crystal & symmetry & theory & theoretical bandgap [eV] & measured \\
\hline
CaCO3 & P212121 & an optimally tuned hybrid & 9.76 & - \\
WSe$_2$ & #187 & HSE06 & 1.91 & WSe2 (P-6m2): optical gap 1.74 eV (film, 1 layer, 0 K, photoluminescence of the neutral exciton) \\
BaTeO$_3$ & #11 & HSE06 & 3.85 & band gap 3.7 eV (powder, diffuse reflectance) \\
Hg$_2$CdTe$_3$ & #36 & HSE06 & 0.52 & - \\
NaCuF3 & P-1 & r2SCAN & 1.17 & - \\
Sr$_2$MnTaO$_6$ & #87 & PBE & 0.34 & - \\
BaPtIn$_2$ & #63 & r2SCAN & 0.00 & - \\
chalcopyrite AgFeSe$_2$ & - & HSE06 & 1.69 & band gap 0.23 eV (chalcopyrite) \\
Cs$_2$P$_4$S$_{11}$ & #5 & HSE06 & 2.68 & - \\
K$_2$CdPdF$_6$ & #123 & r2SCAN & 2.04 & - \\
K2BaSrAs2 & Pmc21 & r2SCAN+rVV10 & 1.52 & - \\
Sr2CaBr6 & Pbcn & HSE06 & 5.85 & - \\
LaTaO$_4$ & #141 & HSE06 & 6.07 & - \\
AlPO4 & P-421c & r2SCAN & 6.38 & AlPO4 (phase not stated): optical gap 8.1 eV \\
ZnSc$_2$S$_4$ & #227 & DD-r2SCANH with spin-orbit coupling & 1.74 & band gap 2.1 eV (spinel) \\
Cs2RbAg3P2 & R-3m & HSE06 & 2.12 & - \\
Sb$_2$S$_3$ & #5 & HSE06 & 1.53 & Sb2S3 (orthorhombic): band gap 1.7 eV (0 K, approximate) \\
Pb2ZnMoO6 & Cm & HSE06 & 2.60 & - \\
Ge$_2$RuI$_6$ & #10 & HSE06 & 1.07 & - \\
FeTiO3 & Cc & r2SCANh & 1.65 & - \\
CsTlSnBr6 & #216 & DD-r2SCANH with spin-orbit coupling & 3.36 & - \\
Sr$_3$CaSn$_2$ & #132 & r2SCAN & 0.66 & - \\
double perovskite Ba$_2$ScTaO$_6$ & - & HSE06 & 4.70 & band gap 4.66 eV (powder, diffuse reflectance) \\
antiperovskite Sr$_3$SnO & - & HSE06 & 0.18 & - \\